{"formula": "Co4Cu2IrNi", "sg": "P2/m", "xc": "PET-OMat-S (machine-learned potential)", "formation enthalpy [eV per atom]": 0.13}
{"formula": "HgSbSe2", "sg": "R-3m", "xc": "DFT-PBE", "a-axis lattice constant [Å]": 4.185, "lattice parameter c [Å]": 21.01, "density ρ [g cm⁻³]": 7.506, "average nearest-neighbor distance [Å]": 2.953}
{"formula": "InO6ScY2", "sg": "R3", "xc": "HSEsol", "computed smallest valence-to-conduction band gap at the same k-point [eV]": 5.532}
{"formula": "tin dioxide (SnO2)", "sg": "P42/nmc", "experimental value": "SnO2 (P42/mnm): volume = 11.92 Å³/atom (diffraction)", "xc": "PET-OMAD-S (machine-learned potential)", "cell volume per atom [A^3/atom]": 11.4}
{"formula": "barium iron niobate (Ba2FeNbO6)", "sg": "P4/mmm", "case": "under biaxial strain of +1% in the (001) plane", "xc": "DFT-PBEsol", "magnetization M [μ_B/atom]": 0.40}
{"formula": "PtSeTe", "sg": "P3m1", "xc": "rev-vdW-DF2", "a-axis lattice constant [Å]": 3.941, "lattice parameter c [Å]": 5.046, "density ρ [g cm⁻³]": 9.826, "average nearest-neighbor distance [Å]": 2.625}
{"formula": "Al6NbTa2", "sg": "C222", "xc": "PET-OMat-S (machine-learned potential)", "remark": "without LO-TO splitting", "highest-frequency Γ mode without LO–TO splitting [1/cm]": 336}
{"formula": "manganese telluride (MnTe)", "sg": "P63/mmc", "case": "pressurized to 4 GPa", "experimental value": "MnTe (P63/mmc) at ambient pressure: a = 4.138, c = 6.705 Å (polycrystal, 290 K, neutron powder diffraction); MnTe (hexagonal, P63/mmc) at ambient pressure: density = 6 g/cm³ (298 K)", "xc": "DFT-PBEsol", "a-axis lattice constant [Å]": 3.861, "lattice parameter c [Å]": 6.033, "density ρ [g cm⁻³]": 7.784, "average nearest-neighbor distance [Å]": 2.691, "shortest Mn–neighbor distance in the first coordination shell [Å]": 2.691, "longest Mn–neighbour distance in the first coordination sphere [Å]": 3.017}
{"formula": "Ga2Nb3", "sg": "P4/mbm", "xc": "DFT (LDA)", "remark": "doubtful: it includes the strain energy of another functional's geometry", "formation enthalpy [eV per atom]": -0.41}
{"formula": "ordered Hg0.5Zn0.5Se", "sg": "P3m1", "case": "+2.4% uniaxial deformation along [1-100]", "xc": "PET-OMat-S (machine-learned potential)", "cell volume per atom [A^3/atom]": 27.4}
{"formula": "ordered Zr0.25Ti0.75O2", "sg": "P-4m2", "case": "pressurized to 8 GPa", "xc": "GFN1-xTB (tight binding)", "remark": "doubtful", "hole conductivity effective mass (directional harmonic mean) [mₑ]": 3.282}
{"formula": "WHf3Si4", "sg": "Pmm2", "xc": "DFT-PBE", "D(E) averaged from about 0.2 eV below to about 0.2 eV above E_F [states/eV per atom]": 0.523}
{"formula": "LuAu2In", "sg": "Fm-3m", "case": "+3% biaxial strain in the (001) plane, other dimensions held", "xc": "SevenNet-l3i5 (machine-learned potential)", "total energy per atom referenced to zero strain [meV per atom]": 22.54, "mean in-plane stress (negative in compression) [GPa]": 5.296}
{"formula": "Ge3Ti3V2", "sg": "P63/mcm", "case": "-0.8% uniaxial deformation along [0001]", "xc": "DFT (r2SCAN)", "a-axis lattice constant [Å]": 7.436, "lattice parameter c [Å]": 4.992, "density ρ [g cm⁻³]": 6.438, "average nearest-neighbor distance [Å]": 2.549, "shortest V–neighbor distance in the first coordination shell [Å]": 2.496, "longest V–neighbour distance in the first coordination sphere [Å]": 2.605}
{"formula": "spinel cadmium gallate", "sg": "Fd-3m", "case": "+1% (001) biaxial strain, out-of-plane dimension fixed", "xc": "MACE-MPA-0 (machine-learned potential)", "total energy per atom referenced to zero strain [meV per atom]": 2.262, "mean in-plane stress (negative in compression) [GPa]": 2.974}
{"formula": "Br4CuSb", "sg": "P2/m", "case": "pressurized to 1 GPa", "xc": "GLLB-SC", "computed smallest valence-to-conduction band gap at the same k-point [eV]": 2.283}
{"formula": "GeO8Ti3", "sg": "R3m", "case": "under biaxial strain of +1.2% in the (0001) plane", "xc": "DFT (LDA)", "m_e* [mₑ]": 1.21}
{"formula": "AlAsGaN", "sg": "P3m1", "case": "lattice fixed to that of GaAlNP", "xc": "DFT-PBEsol", "D(E) averaged from about 0.2 eV below to about 0.2 eV above E_F [states/eV per atom]": 0.096}
{"formula": "InNa2Sn", "sg": "F-43m", "xc": "PBEsol+D3(BJ)", "D(E) averaged from about 0.2 eV below to about 0.2 eV above E_F [states/eV per atom]": 0.559, "average Fermi velocity [10⁵ m/s]": 7.082}
{"formula": "Ni2O4Zn", "sg": "Fd-3m", "case": "under biaxial strain of -1% in the (111) plane", "xc": "DFT-PBEsol", "magnetization M [μ_B/atom]": 0.28}
{"formula": "NiPtSi2", "sg": "Pmc21", "xc": "DFT (r2SCAN)", "minimum optical phonon frequency ω_min at the Γ point (imaginary modes negative) [1/cm]": 74.69}
{"formula": "AuMn2", "sg": "I4/mmm", "experimental value": "volume = 15.76 Å³/atom (diffraction)", "xc": "DFT-PBE", "remark": "not the ground state", "cell volume per atom [A^3/atom]": 15.3}
{"formula": "C7Nb6Ta", "sg": "R-3m", "case": "+3% uniaxial deformation along [11-20]", "xc": "DFT-PBE", "lattice parameter c [Å]": 53.96, "density ρ [g cm⁻³]": 8.525, "average nearest-neighbor distance [Å]": 2.229, "shortest Ta–neighbor distance in the first coordination shell [Å]": 2.222, "longest Ta–neighbour distance in the first coordination sphere [Å]": 2.253, "⟨ε_⊥⟩ [%]": -0.707}
{"formula": "cadmium diarsenide (CdAs2)", "sg": "I4122", "case": "+2% (001) biaxial strain, out-of-plane dimension fixed", "experimental value": "unstrained CdAs2 (I4122): band gap = 1.0 eV (298 K)", "xc": "DFT (LDA)", "remark": "doubtful: the gap is so narrow that the bands may be crossed or inverted", "computed VBM–CBM gap [eV]": 0.12}
{"formula": "ordered Cd0.75Hg0.25Te", "sg": "Pm", "xc": "PBE+D3(BJ)", "formation enthalpy [eV per atom]": -0.27}
{"formula": "ordered Na0.5Li0.5YS2", "sg": "P1", "case": "Cm-type ordering", "xc": "MACE-MPA-0+D3(BJ) (machine-learned potential)", "energy per atom referenced to the C2/m atomic arrangement [meV per atom]": 21.34}
{"formula": "wurtzite InN", "sg": "P63mc", "experimental value": "band gap = 0.69 eV", "xc": "B3PW91", "computed smallest valence-to-conduction band gap at the same k-point [eV]": 0.799}
{"formula": "Fe2O5Sr3", "sg": "Immm", "case": "under biaxial strain of -1% in the (001) plane", "experimental value": "Fe2O5Sr3 (Immm): a = 3.517, b = 3.954, c = 20.917 Å (synchrotron powder X-ray diffraction, on the paper's own axes)", "xc": "DFT-PBEsol", "a-axis lattice constant [Å]": 3.511, "cell parameter along the b axis [Å]": 3.747, "lattice parameter c [Å]": 20.13, "density ρ [g cm⁻³]": 5.698, "average nearest-neighbor distance [Å]": 2.085, "shortest Fe–neighbor distance in the first coordination shell [Å]": 1.874}
{"formula": "Hf2NiRu", "sg": "Immm", "xc": "DFT-PBE", "density ρ [g cm⁻³]": 12.91, "average nearest-neighbor distance [Å]": 2.762, "a-axis lattice constant [Å]": 6.383, "cell parameter along the b axis [Å]": 6.423, "lattice parameter c [Å]": 12.97}
{"formula": "MgO6Zn5", "sg": "P3m1", "case": "-1.5% uniaxial deformation along [1-100]", "xc": "DFT-PBEsol", "m_e* [mₑ]": 0.18}
{"formula": "carbon (C)", "case": "2D slab, -1.6% in-plane biaxial strain", "xc": "WC", "remark": "without LO-TO splitting", "highest-frequency Γ mode without LO–TO splitting [1/cm]": 1686}
{"formula": "AsLiMn", "sg": "P4/nmm", "xc": "DFT-PBE", "magnetization M [μ_B/atom]": 0.51}